Q: What does SevenNet-l3i5 (machine-learned potential) give for scheelite LuNbO4 in #88?
A: The volume is 12 Å³/atom.

Task: estimate the r²SCAN result for beta-quartz GeO2 in #180.
Answer: mean electron effective mass 0.39 m_e

Q: What does WC give for Si3Bi4 in #215?
A: The shear modulus (Hill average) is 17.60 GPa, the Young's modulus (Hill average) is 46.35 GPa, the elastic constant C11 is 60.21 GPa, the elastic constant C12 is 33.20 GPa, the elastic constant C44 is 21.01 GPa and the Poisson's ratio (Hill average) is 0.317.

Task: estimate the BLYP result for LaRu3Ni2 in #191.
Answer: calculated band gap 0.0 eV

Q: What does WC give for Cd5Zn2Se3Te4 in R3m?
A: The calculated smallest direct gap is 0.196 eV.

Q: What does PET-MAD-S 1.6 (machine-learned potential) give for PdAuCu3 in #15 (+1.5% [010]/[100] shear strain)?
A: The energy relative to the unstrained cell is 0.526 meV/atom and the shear stress is 0.870 GPa.

Task: estimate the vdW-DF-C09 result for TaPd8 in #139.
Answer: density of states within about 0.2 eV of the Fermi level 0.753 states/eV per atom

Q: What does HSE06+D3 give for Sb2Ga2SSe5 in Cm (-1.5% uniaxial strain along [001])?
A: The calculated band gap is 0.7 eV.

Q: What does r²SCAN give for orthorhombic NiGe in Pnma?
A: The lattice constant a is 5.293 Å, the lattice constant b is 3.458 Å, the lattice constant c is 5.808 Å, the density is 8.207 g/cm³, the mean distance to the nearest neighbour is 2.324 Å and the shortest distance from Ni to its first shell of neighbours is 2.324 Å.
When it is measured, a = 5.381, b = 3.428, c = 5.811 Å (diffraction, on the paper's own axes).

Q: What does BLYP give for Ir4Ru5 in #139?
A: The density of states within about 0.2 eV of the Fermi level is 1.021 states/eV per atom.

Q: What does r²SCAN give for Zr8Ir5RhMn2 in Cm?
A: The net magnetic moment is 0.4 μB/atom.

Q: What does r²SCAN give for VGa4 in Im-3m (on the lattice of MnGa4)?
A: The net magnetic moment is 0.2 μB/atom.